Simulation summary

CaMnO(SeO3) (P-1) by r2SCAN+U → formation energy -2.01 eV/atom
SnGeSiS6 (Fdd2) by r2SCAN+rVV10 → calculated Eg 2.75 eV
B1 CrN by r²SCAN → modulus of elasticity in shear 193.5 GPa, elastic modulus 468 GPa; vs measured: Young's modulus 400 GPa (298 K)
NiGe2O5 (Pmn2_1, no. 31) by r2SCAN+U → largest local moment 1.67 μB, magnetization 0.00 T, energy by which FM order is favored over the best competing order -89 meV per magnetic atom
Sr3AuPO2 (P-3, no. 147) by r²SCAN → ρ 5.98 g/cm3, signed distance to the hull of all other phases (positive above) 197 meV per atom, crystal binding energy relative to isolated atoms 4.51 eV/atom, density of states at the Fermi energy 0.06 per eV per atom
MgNi5As4 (Cmc2_1, no. 36) by r2SCAN+rVV10 → mean atomic volume 14.2 Å^3/atom
CuAl3O5 (P-1, no. 2) by r²SCAN → calculated Eg^dir 2.57 eV
VMo (Imma), (114) surface by r²SCAN → surface energy 3.16 J/m²
Zr3O (P6_322, no. 182) by r²SCAN → modulus of elasticity in shear 62 GPa, elastic modulus 162 GPa
YMgRu3Zn (R3m, no. 160) by r²SCAN → ρ 7.90 g/cm3, signed distance to the hull of all other phases (positive above) 69 meV per atom, crystal binding energy relative to isolated atoms 4.55 eV/atom, density of states at the Fermi energy 0.82 per eV per atom
Y2Rh3AuCd2 (P-4m2, no. 115) by r2SCAN+rVV10 → formation energy -0.60 eV/atom
Y3MoN5 (P2_1/m, no. 11) by r²SCAN → mean atomic volume 14.9 Å^3/atom
Li10MnO6 (Pc, no. 7) by r2SCAN+U → ρ 2.45 g/cm3, signed distance to the hull of all other phases (positive above) 44 meV per atom
Li2V(PO4)F2 (Pnma) by r2SCAN+U → ρ 3.22 g/cm3, signed distance to the hull of all other phases (positive above) 17 meV per atom
Li5Mn7O16 (Pnnm, no. 58) by r2SCAN+U → calculated Eg 1.14 eV
CaCN2 (Pnnm, no. 58) by r²SCAN → magnetization M 0.00 μB per atom
FeO(OH) (R3m) by r2SCAN+U+rVV10 → mean atomic volume 9.3 Å^3/atom; vs measured: FeO(OH) (Cmc21): volume 9.32 Å³/atom (diffraction)
Ta12W12Os5Au3 (Im-3, no. 204), (111) surface by r²SCAN → surface energy 3.14 J/m²
Th2PaAuAs2 (P-3m1, no. 164), spin polarisation off by r2SCAN+rVV10 → formation energy -1.06 eV/atom
LiFeO2 (Pna2_1, no. 33) by r2SCAN+U → ρ 3.57 g/cm3, signed distance to the hull of all other phases (positive above) 12 meV per atom; vs measured: LiFeO2 (cubic, Fm-3m): density 4.368 g/cm³ (single crystal)
K2Ga2Te3 (R32, no. 155) by r2SCANh → mean atomic volume 34.5 Å^3/atom
Fe3Pt8Al (P2/m, no. 10) by r²SCAN → magnetization M 0.00 μB per atom
AgAuIn2Te4 (P-42m, no. 111) by r2SCAN+rVV10 → B0 28 GPa
MgCdSi (P6/mmm) by r²SCAN → ρ 4.76 g/cm3, signed distance to the hull of all other phases (positive above) 305 meV per atom, crystal binding energy relative to isolated atoms 2.28 eV/atom, density of states at the Fermi energy 0.37 per eV per atom
Sr3Ti4Si16N28 (P-43m) by r²SCAN → B0 212 GPa
GeV2S4 (Fd-3m) by r²SCAN → magnetization M 0.00 μB per atom
Ba2GaSe3 (Cmce) by r²SCAN → mean atomic volume 35.0 Å^3/atom
Mg2TiO3 (Immm, no. 71) by r2SCAN+U → formation energy -2.81 eV/atom
HC(NH2)2FeS2 (P-1, no. 2) by r2SCAN+rVV10 → magnetization M 0.00 μB per atom
Tc3Mn4Os (Pm, no. 6) by r²SCAN → mean atomic volume 13.8 Å^3/atom
VNi3 (Pmmn) by r²SCAN → mean atomic volume 10.9 Å^3/atom; vs measured: VNi3 (I4/mmm): volume 11.31 Å³/atom (diffraction)
CeMnNi4 (F-43m, no. 216) by r²SCAN → modulus of elasticity in shear 63 GPa, elastic modulus 166 GPa